First-principles data

formula & symmetry & system & observed & method & average volume per atom [Å3/atom] \\
\hline
cesium platinum hydride Cs$_{2}$PtH$_{4}$ & I4/mmm & - & - & MS2 & 24.1 \\
intermetallic NbIrCo & P6$_{3}$/mmc & at a pressure of 4 GPa & - & r2SCAN+SOC & 13.6 \\
ordered Cd$_{0.75}$Zn$_{0.25}$S$_{0.5}$Se$_{0.5}$ & R3m & - & - & PET-OMat-S (machine-learned potential) & 26.4 \\
intermetallic Co$_{7}$Au & Fm$\bar{3}$m & - & - & MACE-MPA-0 (machine-learned potential) & 11.9 \\
Ca$_{4}$I$_{2}$STe & P2/m & - & - & DFT-PBEsol & 28.7 \\
TeO2 & Fdd2 & - & TeO2 (P41212): volume 14.66 Å³/atom (diffraction) & TM & 15.1 \\
PbSi2CGe2 & P3m1 & +1% biaxial strain in the (11-20) plane & - & hybrid DFT (HSE06) & 20.6 \\
ordered PdNiGe$_{0.5}$Si$_{0.5}$ & P4mm & - & - & DFT (r2SCAN) & 13.0 \\
AsCa$_{4}$Ge & P4/mmm & - & - & DFT-PBEsol & 28.7 \\
D03 Fe$_{3}$Si & - & - & volume 11.34 Å³/atom (diffraction) & r2SCAN+rVV10 & 11.0 \\
S$_{2}$Se$_{4}$Sn$_{3}$ & P$\bar{3}$m1 & - & - & HSE06+D3(BJ) & 23.7 \\
hafnium vanadium indium nitride HfVInN & P$\bar{3}$m1 & - & - & DFT (r2SCAN) & 15.1 \\
intermetallic CsNa$_{2}$Bi & Fm$\bar{3}$m & - & - & DFT (r2SCAN) & 34.4 \\
ordered Sn$_{0.125}$Ge$_{0.125}$Si$_{0.75}$ & P$\bar{4}$2m & (001) biaxial strain, ε = -2.4% & - & DFT (r2SCAN) & 21.4 \\
Ca$_{2}$NaOP & P4/mmm & - & - & r2SCAN+D3(BJ) & 18.5 \\
MgBeZn2S4 & P3m1 & - & - & DFT (LDA) & 18.1 \\
C$_{2}$CuN$_{2}$Se$_{2}$ & P$\bar{1}$ & - & - & HSE06+D3(BJ) & 18.1 \\
Pb3ZnS3Te & R3m & - & - & DFT-PBEsol & 27.5 \\
intermetallic SrPdGa & P$\bar{6}$m2 & - & - & r2SCAN+SOC & 24.6 \\
In2Ga2AlAs2Sb3 & Cm & - & - & DFT (LDA) & 27.6 \\
ordered Zn$_{0.5}$Cd$_{0.5}$I$_{2}$ & P222$_{1}$ & - & - & DFT-PBEsol & 38.8 \\
calcium rhodium nickel silicide CaRhNiSi$_{2}$ & I$\bar{4}$m2 & +2.4% strain applied along the [110] axis & - & vdW-DF3-opt2 & 16.0 \\
L12 PbPt$_{3}$ & - & - & volume 16.71 Å³/atom (diffraction) & r2SCAN+rVV10 & 17.0 \\
In2BAl2N5 & R3m & - & - & DFT (r2SCAN) & 11.5 \\